SevenNet-0 (machine-learned potential) gives AuCuSn2 (space group P-3m1) a Hill-averaged shear modulus GH of 14.55 GPa, an aggregate Young's modulus Y (VRH) of 41.00 GPa, an elastic stiffness constant C11 of 93.45 GPa, an elastic stiffness constant C12 of 73.72 GPa, an elastic stiffness constant C13 of 60.22 GPa and an elastic stiffness constant C33 of 102.5 GPa.
PET-OMAD-S (machine-learned potential) predicts that ordered Sr₀.₂₅Ca₀.₇₅S (space group #221) has a Hill-averaged shear modulus GH of 37.73 GPa, an aggregate Young's modulus Y (VRH) of 92.63 GPa, a Γ-point frequency of the computational cell's topmost phonon branch of 266.4 cm⁻¹, an energy of mixing ΔE_mix (reference states: CaS and SrS, both in space group Fm3̄m) of 23.65 meV per atom, a ν_VRH of 0.227 and an isotropic aggregate VP of 6.002 km s⁻¹.
PBEsol predicts that CuAu-ordered Ga₀.₅Al₀.₅N (space group #115) has a Hill-averaged shear modulus GH of 111.2 GPa, an aggregate Young's modulus Y (VRH) of 280.5 GPa, an elastic stiffness constant C11 of 383.4 GPa, an elastic stiffness constant C12 of 53.27 GPa and an elastic stiffness constant C13 of 153.7 GPa.
PBEsol gives ordered HgSe₀.₇₅S₀.₂₅ (space group #215) a Hill-averaged shear modulus GH of 14.37 GPa, an aggregate Young's modulus Y (VRH) of 39.56 GPa, a Γ-point frequency of the computational cell's topmost phonon branch of 235.8 cm⁻¹, an energy of mixing ΔE_mix (reference states: HgS and HgSe, both in space group F4̄3m) of 3.593 meV per atom, a ν_VRH of 0.377 and an isotropic aggregate VP of 3.029 km s⁻¹.
PBEsol gives SrB₆ (space group #221) a Hill-averaged shear modulus GH of 111.8 GPa, an aggregate Young's modulus Y (VRH) of 269.4 GPa, an elastic stiffness constant C11 of 427.1 GPa, an elastic stiffness constant C12 of 14.56 GPa, an elastic stiffness constant C44 of 72.32 GPa and a ν_VRH of 0.205.
PBEsol predicts that ScYN2 (space group P4/nmm) has a Hill-averaged shear modulus GH of 139.0 GPa, an aggregate Young's modulus Y (VRH) of 332.8 GPa, an elastic stiffness constant C11 of 368.3 GPa, an elastic stiffness constant C12 of 91.52 GPa, an elastic stiffness constant C13 of 89.02 GPa and an elastic stiffness constant C33 of 372.6 GPa.
PET-OMAD-S (machine-learned potential) predicts that Cu₃AlGa₂O₆ (space group #12) has a Hill-averaged shear modulus GH of 61.10 GPa, an aggregate Young's modulus Y (VRH) of 163.4 GPa, a Γ-point frequency of the computational cell's topmost phonon branch of 712.1 cm⁻¹, an energy of mixing ΔE_mix (reference states: CuGaO₂ and CuAlO₂, both in space group R3̄m) of 4.359 meV per atom, a ν_VRH of 0.337 and an isotropic aggregate VP of 6.481 km s⁻¹.
PET-OMAD-S (machine-learned potential) predicts that SrGaSnH (space group #156) has a Hill-averaged shear modulus GH of 27.49 GPa, an aggregate Young's modulus Y (VRH) of 67.65 GPa, an elastic stiffness constant C11 of 99.38 GPa, an elastic stiffness constant C12 of 29.08 GPa, an elastic stiffness constant C13 of 24.84 GPa and an elastic stiffness constant C33 of 46.59 GPa.
PET-OMAD-S (machine-learned potential) gives pyrite-type RuSe₂ a Hill-averaged shear modulus GH of 100.9 GPa, an aggregate Young's modulus Y (VRH) of 245.3 GPa, an elastic stiffness constant C11 of 314.2 GPa, an elastic stiffness constant C12 of 58.90 GPa, an elastic stiffness constant C44 of 86.13 GPa and a ν_VRH of 0.216.
PET-OMat-S (machine-learned potential) predicts that Ga2AlPAs2 (space group I-4m2) has a Hill-averaged shear modulus GH of 41.19 GPa, an aggregate Young's modulus Y (VRH) of 102.4 GPa, an elastic stiffness constant C11 of 129.2 GPa, an elastic stiffness constant C12 of 23.01 GPa, an elastic stiffness constant C13 of 47.09 GPa and an elastic stiffness constant C33 of 105.1 GPa.
PBE gives rocksalt SrS a Hill-averaged shear modulus GH of 32.38 GPa, an aggregate Young's modulus Y (VRH) of 79.50 GPa, an elastic stiffness constant C11 of 107.9 GPa, an elastic stiffness constant C12 of 19.06 GPa, an elastic stiffness constant C44 of 26.15 GPa and a ν_VRH of 0.228.
PBEsol gives Ca₂Bi (space group #139) a Hill-averaged shear modulus GH of 24.51 GPa, an aggregate Young's modulus Y (VRH) of 59.32 GPa, an elastic stiffness constant C11 of 60.46 GPa, an elastic stiffness constant C12 of 17.63 GPa, an elastic stiffness constant C13 of 16.86 GPa and an elastic stiffness constant C33 of 87.06 GPa.
PET-OMat-S (machine-learned potential) predicts that Mo₂RhAl₅ (space group #123) has a Hill-averaged shear modulus GH of 66.14 GPa, an aggregate Young's modulus Y (VRH) of 173.5 GPa, an elastic stiffness constant C11 of 217.2 GPa, an elastic stiffness constant C12 of 150.6 GPa, an elastic stiffness constant C13 of 100.4 GPa and an elastic stiffness constant C33 of 247.2 GPa.
PBEsol predicts that RuOsAl4 (space group Cmmm) has a Hill-averaged shear modulus GH of 139.1 GPa, an aggregate Young's modulus Y (VRH) of 335.7 GPa, a Γ-point frequency of the computational cell's topmost phonon branch of 457.5 cm⁻¹, an energy of mixing ΔE_mix (reference states: OsAl₂ and RuAl₂, both in space group I4/mmm) of -1.497 meV per atom, a ν_VRH of 0.206 and an isotropic aggregate VP of 6.837 km s⁻¹.
PBEsol predicts that half-Heusler LuPtSb (space group F-43m) has a Hill-averaged shear modulus GH of 55.01 GPa, an aggregate Young's modulus Y (VRH) of 142.5 GPa, an elastic stiffness constant C11 of 181.6 GPa, an elastic stiffness constant C12 of 83.00 GPa, an elastic stiffness constant C44 of 59.19 GPa and a ν_VRH of 0.295.
PET-OMAD-S (machine-learned potential) predicts that Ge₂Sn (space group #141) has a Hill-averaged shear modulus GH of 26.96 GPa, an aggregate Young's modulus Y (VRH) of 69.17 GPa, an elastic stiffness constant C11 of 92.64 GPa, an elastic stiffness constant C12 of 25.52 GPa, an elastic stiffness constant C13 of 40.58 GPa and an elastic stiffness constant C33 of 79.22 GPa.
PET-OMat-S (machine-learned potential) gives VTaN2 (space group Imm2) a Hill-averaged shear modulus GH of 226.2 GPa, an aggregate Young's modulus Y (VRH) of 554.0 GPa, a ν_VRH of 0.224, an isotropic aggregate VP of 7.624 km s⁻¹, a polycrystalline shear wave velocity of 4.546 km s⁻¹ and a θD from elastic constants of 698.8 K.
PET-OMAD-S (machine-learned potential) gives La₃YS₄ (space group #221) a Hill-averaged shear modulus GH of 29.82 GPa, an aggregate Young's modulus Y (VRH) of 79.01 GPa, a Γ-point frequency of the computational cell's topmost phonon branch of 263.3 cm⁻¹, an energy of mixing ΔE_mix (reference states: LaS and YS, both in space group Fm3̄m) of 27.35 meV per atom, a ν_VRH of 0.325 and an isotropic aggregate VP of 4.525 km s⁻¹.
PET-OMat-S (machine-learned potential) predicts that Ti₂RhCu (space group #99) has a Hill-averaged shear modulus GH of 56.71 GPa, an aggregate Young's modulus Y (VRH) of 150.5 GPa, an elastic stiffness constant C11 of 184.9 GPa, an elastic stiffness constant C12 of 126.1 GPa, an elastic stiffness constant C13 of 124.4 GPa and an elastic stiffness constant C33 of 182.3 GPa.
PBEsol gives InGaN2 (space group P3m1) a Hill-averaged shear modulus GH of 71.54 GPa, an aggregate Young's modulus Y (VRH) of 185.8 GPa, an elastic stiffness constant C11 of 249.0 GPa, an elastic stiffness constant C12 of 106.0 GPa and an elastic stiffness constant C13 of 92.09 GPa.
PET-OMAD-S (machine-learned potential) gives Cd₂TiSnO₆ (space group #146) a Hill-averaged shear modulus GH of 43.06 GPa, an aggregate Young's modulus Y (VRH) of 117.8 GPa, a Γ-point frequency of the computational cell's topmost phonon branch of 626.7 cm⁻¹, an energy of mixing ΔE_mix (reference states: CdTiO₃ and CdSnO₃, both in space group R3̄) of 32.57 meV per atom, a ν_VRH of 0.367 and an isotropic aggregate VP of 5.609 km s⁻¹.
PET-OMAD-S (machine-learned potential) gives L12 LaPd3 (space group Pm-3m) a Hill-averaged shear modulus GH of 114.4 GPa, an aggregate Young's modulus Y (VRH) of 295.3 GPa, an elastic stiffness constant C11 of 309.7 GPa, an elastic stiffness constant C12 of 197.5 GPa, an elastic stiffness constant C44 of 183.7 GPa and a ν_VRH of 0.290.
PBEsol gives Sc₂AlN₃ (space group #164) a Hill-averaged shear modulus GH of 160.3 GPa, an aggregate Young's modulus Y (VRH) of 388.9 GPa, an elastic stiffness constant C11 of 455.0 GPa, an elastic stiffness constant C12 of 123.3 GPa and an elastic stiffness constant C13 of 97.42 GPa.
PBEsol predicts that TaP (space group #109) (at a pressure of 4 GPa) has a Hill-averaged shear modulus GH of 125.8 GPa, an aggregate Young's modulus Y (VRH) of 320.4 GPa, an elastic stiffness constant C11 of 392.1 GPa, an elastic stiffness constant C12 of 200.5 GPa, an elastic stiffness constant C13 of 161.1 GPa and an elastic stiffness constant C33 of 318.2 GPa.
PBEsol predicts that In₂GaPAs₂ (space group #119) has a Hill-averaged shear modulus GH of 32.42 GPa, an aggregate Young's modulus Y (VRH) of 82.96 GPa, an elastic stiffness constant C11 of 111.5 GPa, an elastic stiffness constant C12 of 27.50 GPa, an elastic stiffness constant C13 of 48.23 GPa and an elastic stiffness constant C33 of 92.88 GPa.
PBEsol predicts that ordered Hg₀.₅Zn₀.₅Se (space group #156) has a Hill-averaged shear modulus GH of 18.70 GPa, an aggregate Young's modulus Y (VRH) of 50.42 GPa, an elastic stiffness constant C11 of 77.22 GPa, an elastic stiffness constant C12 of 43.87 GPa, an elastic stiffness constant C13 of 38.96 GPa and an elastic stiffness constant C33 of 103.8 GPa.
PET-OMAD-S (machine-learned potential) gives Cu2IBr (space group P-4m2) a Hill-averaged shear modulus GH of 14.29 GPa, an aggregate Young's modulus Y (VRH) of 39.23 GPa, a Γ-point frequency of the computational cell's topmost phonon branch of 163.6 cm⁻¹, an energy of mixing ΔE_mix (reference states: CuBr and CuI, both in space group F4̄3m) of 7.730 meV per atom, a ν_VRH of 0.372 and an isotropic aggregate VP of 3.494 km s⁻¹.
PBEsol gives Ba2NH (space group R-3m) a Hill-averaged shear modulus GH of 21.36 GPa, an aggregate Young's modulus Y (VRH) of 53.70 GPa, an elastic stiffness constant C11 of 75.17 GPa, an elastic stiffness constant C12 of 24.71 GPa and an elastic stiffness constant C13 of 20.16 GPa.
PET-OMAD-S (machine-learned potential) gives fcc Li a Hill-averaged shear modulus GH of 6.42 GPa, an aggregate Young's modulus Y (VRH) of 16.61 GPa, an elastic stiffness constant C11 of 17.17 GPa, an elastic stiffness constant C12 of 11.54 GPa, an elastic stiffness constant C44 of 11.03 GPa and a Γ-point frequency of the computational cell's topmost phonon branch of 341.9 cm⁻¹. As measured, Li (Im-3m) has a Young's modulus of 10.7 GPa (298 K, Hill average of elastic constants measured by nanoindentation). As measured, Li (bcc, Im-3m) has a shear modulus of 4.3 GPa.
PBEsol predicts that rock-salt BaTe (space group Fm-3m) has a Hill-averaged shear modulus GH of 17.79 GPa, an aggregate Young's modulus Y (VRH) of 45.06 GPa, an elastic stiffness constant C11 of 78.54 GPa, an elastic stiffness constant C12 of 8.98 GPa, an elastic stiffness constant C44 of 10.96 GPa and a Γ-point frequency of the computational cell's topmost phonon branch of 103.1 cm⁻¹.
EAM (force field) predicts that CuAl (space group #194) (remark: doubtful: it relaxed to a cell whose proportions differ from the given one's by over 8%) has a Hill-averaged shear modulus GH of 19.99 GPa, an aggregate Young's modulus Y (VRH) of 55.29 GPa, an elastic stiffness constant C11 of 131.4 GPa, an elastic stiffness constant C12 of 86.30 GPa, an elastic stiffness constant C13 of 54.54 GPa and an elastic stiffness constant C33 of 88.36 GPa. In experiments on CuAl (C2/m), the Young's modulus is 155 GPa.
PET-OMAD-S (machine-learned potential) gives ordered Mg₀.₂₅Cd₀.₇₅Ag (space group #229) a Hill-averaged shear modulus GH of 19.05 GPa, an aggregate Young's modulus Y (VRH) of 53.16 GPa, a Γ-point frequency of the computational cell's topmost phonon branch of 220.9 cm⁻¹, an energy of mixing ΔE_mix (reference states: MgAg and CdAg, both in space group Pm3̄m) of -5.577 meV per atom and a ν_VRH of 0.395.